{"formula": "rocksalt RbF", "xc": "HSE06+D3", "theoretical minimum direct band gap [eV]": 7.96, "expt.": "band gap = 10.3 eV (rock salt, mostly low-temperature values)"}
{"formula": "β-Nb3Br8", "xc": "vdW-DF3-opt2", "magnetic moment per atom [μB/atom]": 0.00}
{"formula": "CrB", "sg": "Cmcm", "xc": "r2SCAN+D3", "remark": "in its own antiferromagnetic order", "magnetic moment per atom [μB/atom]": 0.00}
{"formula": "EuCdGeS4", "sg": "Ama2", "xc": "HSE06+D3", "volume [Å³/atom]": 23.1}
{"formula": "1T-TiSe2", "xc": "AM05", "stiffness matrix element C33 [GPa]": 9.1, "stiffness matrix element C44 [GPa]": 6.4, "stiffness matrix element C66 [GPa]": 40.8, "expt.": "C33 = 39 GPa (trigonal, single crystal, inelastic neutron scattering), C44 = 14.3 GPa, C66 = 39 GPa (trigonal, single crystal, inelastic neutron scattering)"}
{"formula": "Ba2ZnV2O8", "sg": "P21/c", "xc": "BEEF-vdW", "volume [Å³/atom]": 16.1, "expt.": "volume = 15.12 Å³/atom (diffraction)"}
{"formula": "aragonite-type PbCO3", "xc": "PET-OMATPES (a learned potential that was trained on r2SCAN), at its own relaxed structure and not DFT's", "E_form [eV/atom]": -1.46, "expt.": "formation enthalpy = -1.45 eV/atom (orthorhombic, 298 K)"}
{"formula": "PbFeO(BO3)", "sg": "Pnma", "xc": "r2SCAN+D4", "spin moment per Fe atom [Bohr magnetons]": 3.82}
{"formula": "paraguanajuatite (Bi2Se3)", "xc": "rVV10", "polycrystalline shear modulus G [GPa]": 21.3, "Young's modulus (isotropic average) [GPa]": 53.7, "Poisson coefficient ν in the isotropic approximation": 0.263, "stiffness matrix element C11 [GPa]": 80.8, "stiffness matrix element C12 [GPa]": 24.0, "stiffness matrix element C13 [GPa]": 24.6, "expt.": "Bi2Se3 (R-3m): Young's modulus = 110.2 GPa (Se-deficient, Bi-rich, c-axis-oriented film on InP(111), nanoindentation)"}
{"formula": "Mn5Si3-type Y5Si3", "xc": "PBEsol", "a-axis length [Å]": 8.374, "lattice parameter c [Å]": 6.288, "expt.": "a = 8.429, c = 6.352 Å (Mn5Si3 type)"}
{"formula": "UO2", "sg": "Fm-3m", "xc": "rev-vdW-DF2", "spin moment per U atom [Bohr magnetons]": 1.68, "expt.": "ordered moment = 1.8 μB (fluorite, for U, 0 K)"}
{"formula": "orthorhombic GeS", "sg": "Pnma", "xc": "r2SCAN+rVV10", "electronic part of the relative permittivity (ε_el)": 10.7, "expt.": "electronic permittivity = 14.8 (along c)"}
{"formula": "NaSmP2S6", "sg": "P21/c", "xc": "PBE", "a-axis length [Å]": 11.987, "lattice constant b [Å]": 7.417, "lattice parameter c [Å]": 11.176, "unit-cell angle β [°]": 112.49}
{"formula": "Ni2SiO4", "sg": "Fd-3m", "xc": "PBE", "bulk modulus [GPa]": 198, "expt.": "bulk modulus = 233 GPa (single crystal, single-crystal X-ray compression)"}
{"formula": "fluorite-type SrCl2", "sg": "Fm-3m", "xc": "r2SCAN+D3", "low-frequency dielectric constant": 7.0, "expt.": "static permittivity = 9.19 (298 K)"}
{"formula": "filled skutterudite CeFe4P12", "sg": "Im-3", "case": "on the r2SCAN structure", "xc": "HSE06 with spin-orbit coupling", "theoretical E_gap [eV]": 1.08, "expt.": "optical gap = 0.23 eV (filled skutterudite, optical)"}